{"formula": "CGeNbSn", "sg": "P3m1, no. 156", "xc": "LAK", "remark": "doubtful: it includes the strain energy of another functional's geometry", "E_f [eV/atom]": 0.8}
{"formula": "ordered Mg0.5Cd0.25Zn0.25O", "sg": "Pm, no. 6", "xc": "MACE-MPA-0 (machine-learned potential)", "E_f [eV/atom]": -2.0}
{"formula": "WTiSe3Te", "case": "sheet", "xc": "DFT (PBEsol)", "remark": "doubtful", "work function [eV]": 5.5}
{"formula": "CoPd3Si4", "sg": "Pm, no. 6", "case": "+2.4% biaxial strain in the (001) plane, other dimensions held", "xc": "DFT (PBEsol)", "D(EF) [states/eV per atom]": 0.282, "strain energy [meV atom⁻¹]": 18.56, "mean biaxial stress (tension positive) [GPa]": 8.518}
{"formula": "Nb3S7SeW", "sg": "P3m1, no. 156", "case": "at 3 GPa", "xc": "PBE+D3(BJ)", "length of lattice vector a [Å]": 3.245, "c-axis length [Å]": 23.37, "crystallographic density Dx [g/cc]": 5.970, "mean nearest-neighbour (NN) spacing [Å]": 2.447, "shortest S–neighbor distance in the first coordination shell [Å]": 2.419, "distance from S to its farthest first-shell neighbor [Å]": 2.449}
{"formula": "FeB-type HfSi", "sg": "Pnma, no. 62", "case": "-1% uniaxial strain along [100]", "xc": "DFT (PBE)", "distance from Hf to its farthest first-shell neighbor [Å]": 2.877, "mean transverse strain ε_trans [%]": 0.295}
{"formula": "Al5As6B", "sg": "Pmm2, no. 25", "xc": "SevenNet-0 (machine-learned potential)", "minimum optical phonon frequency ω_min at the Γ point (imaginary modes negative) [cm^-1]": 63.81}
{"formula": "Cd3SSe2", "sg": "P-3m1", "xc": "DFT (PBEsol)", "V/N [A^3/atom]": 21}
{"formula": "MoNbO5", "sg": "Amm2, no. 38", "case": "+2% biaxial strain in the (010) plane", "xc": "DFT (PBE)", "remark": "doubtful", "magnetic moment per atom [Bohr magnetons per atom]": 0.0}
{"formula": "ScTaCl8", "sg": "P2", "case": "+6.75% shear strain between [010] and [100]", "xc": "PBE+D3(BJ)", "CBM effective mass [m_e]": 2.74}
{"formula": "InNZr2", "sg": "P63/mmc, no. 194", "expt.": "density 7.53 g/cm³ (hexagonal, X-ray density), a = 3.27, c = 14.83 Å (MAX phase)", "xc": "DFT (PBEsol)", "crystallographic density Dx [g/cc]": 7.617, "mean nearest-neighbour (NN) spacing [Å]": 2.461, "length of lattice vector a [Å]": 3.257, "c-axis length [Å]": 14.77, "average of the 3 shortest interatomic distances from the Zr site [Å]": 2.251}
{"formula": "AgLiTaNbO6", "sg": "R3", "xc": "HSE06@PBE", "computed direct band gap [eV]": 4.301}
{"formula": "KO3Ta", "sg": "Pm-3m, no. 221", "case": "-3.6% biaxial strain in the (001) plane", "expt.": "unstrained KO3Ta (perovskite, Pm-3m): electron mass 0.8 m_e (density-of-states, Seebeck coefficient)", "xc": "DFT (PBEsol)", "CBM effective mass [m_e]": 0.37}
{"formula": "MgSiN2", "sg": "R-3m", "xc": "PBE+D3(BJ)", "energy relative to the Pna21 phase [meV atom⁻¹]": 220.1}
{"formula": "α-F2Pb", "sg": "Pnma, no. 62", "case": "-1% biaxial strain in the (010) plane", "expt.": "unstrained F2Pb (9-coordinated Pb, Pnma): refractive index 1.847 (at 589 nm, mean over crystal directions if anisotropic); unstrained F2Pb (phase not stated): electronic permittivity 3.08", "xc": "DFT (PBEsol)", "minimum optical phonon frequency ω_min at the Γ point (imaginary modes negative) [cm^-1]": 21.82, "direction-averaged optical dielectric constant": 3.736, "long-wavelength refractive index n∞ averaged over polarisation directions": 1.933}
{"formula": "beta-GeTe", "expt.": "GeTe (R3m): formation enthalpy -33.4 kJ/mol, or -0.173 eV/atom (298 K)", "xc": "PET-OMat-S (machine-learned potential)", "remark": "doubtful: it includes the strain energy of another functional's geometry", "E_f [eV/atom]": -0.1}
{"formula": "Cd2SeTe", "sg": "P3m1", "case": "at 4 GPa", "xc": "DFT-LDA", "remark": "without LO-TO splitting", "highest phonon wavenumber at q = 0 (without LO–TO splitting) [cm^-1]": 205}
{"formula": "CoGe4Ni3", "sg": "Pm, no. 6", "case": "-3.6% biaxial strain in the (001) plane, other dimensions held", "xc": "DFT (PBEsol)", "mean nearest-neighbour (NN) spacing [Å]": 2.271, "shortest Ge–neighbor distance in the first coordination shell [Å]": 2.259, "distance from Ge to its farthest first-shell neighbor [Å]": 2.709}
{"formula": "NbO8Ti2Zr", "sg": "C222, no. 21", "xc": "PET-OMat-S (machine-learned potential)", "remark": "without LO-TO splitting", "highest phonon wavenumber at q = 0 (without LO–TO splitting) [cm^-1]": 773}
{"formula": "AgAuBiPd", "sg": "R-3m, no. 166", "case": "at 5 GPa", "xc": "DFT (PBE)", "length of lattice vector a [Å]": 4.739, "c-axis length [Å]": 23.36, "crystallographic density Dx [g/cc]": 13.60, "mean nearest-neighbour (NN) spacing [Å]": 2.893}
{"formula": "In3Te4", "sg": "R-3m", "xc": "PBE+D3(BJ)", "V/N [A^3/atom]": 30}
{"formula": "ordered NbAs0.5P0.5", "sg": "Imm2, no. 44", "case": "+1.6% biaxial strain in the (001) plane", "xc": "DFT (PBEsol)", "remark": "doubtful", "density of states within about 0.2 eV of the Fermi energy [states/eV per atom]": 0.171, "average Fermi velocity [10⁵ m/s]": 3.217}
{"formula": "As4Mo3Ta", "sg": "P-6m2, no. 187", "case": "-1% uniaxial strain along [0001]", "xc": "optB88-vdW", "density of states within about 0.2 eV of the Fermi energy [states/eV per atom]": 0.435, "strain energy [meV atom⁻¹]": 1.510, "uniaxial normal stress (compression negative) [GPa]": -2.683}
{"formula": "Bi2O4RbTl", "sg": "C2, no. 5", "case": "+2% uniaxial strain along [100]", "xc": "DFT (PBE)", "length of lattice vector a [Å]": 7.975, "crystallographic density Dx [g/cc]": 6.801, "mean nearest-neighbour (NN) spacing [Å]": 2.276, "shortest O–neighbor distance in the first coordination shell [Å]": 2.114, "mean transverse strain ε_trans [%]": -1.022}
{"formula": "rhombohedral BiFeO3", "sg": "R3c, no. 161", "case": "+0.8% uniaxial strain along [0001]", "expt.": "unstrained BiFeO3 (R3c): volume 12.48 Å³/atom (diffraction)", "xc": "DFT (PBE)", "remark": "not the ground state", "V/N [A^3/atom]": 12}
{"formula": "Li4N4NbSc", "sg": "P2/m, no. 10", "case": "-2% uniaxial strain along [100]", "xc": "DFT (PBEsol)", "orientationally averaged effective hole mass (harmonic average) [m_e]": 0.467, "strain energy [meV atom⁻¹]": 2.439, "uniaxial normal stress (compression negative) [GPa]": -3.909}
{"formula": "ordered CdS0.5Se0.5", "sg": "P3m1, no. 156", "xc": "HSE06 hybrid DFT", "computed band gap Eg [eV]": 1.8}
{"formula": "As4LaRu4Y", "sg": "C2/m, no. 12", "xc": "MACE-MPA-0 (machine-learned potential)", "minimum optical phonon frequency ω_min at the Γ point (imaginary modes negative) [cm^-1]": 51.22}
{"formula": "AlGaSb3Tl", "sg": "P3m1, no. 156", "xc": "PBE+D3(BJ)", "computed band gap Eg [eV]": 0.0}
{"formula": "SrSnO3", "sg": "Imma", "expt.": "SrSnO3 (orthorhombic, Pnma): density 6.56 g/cm³ (powder, X-ray density)", "xc": "DFT (PBE)", "crystallographic density Dx [g/cc]": 6.149, "mean nearest-neighbour (NN) spacing [Å]": 2.170, "length of lattice vector a [Å]": 5.785, "cell length b [Å]": 8.148, "c-axis length [Å]": 5.828, "average of the 6 shortest interatomic distances from the Sn site [Å]": 2.087}
{"formula": "O4SiTi", "sg": "Pmma, no. 51", "xc": "DFT-LDA", "computed direct band gap [eV]": 3.432}
{"formula": "As2Ga3P", "sg": "P3m1, no. 156", "xc": "HSE06 hybrid DFT", "computed band gap Eg [eV]": 1.8}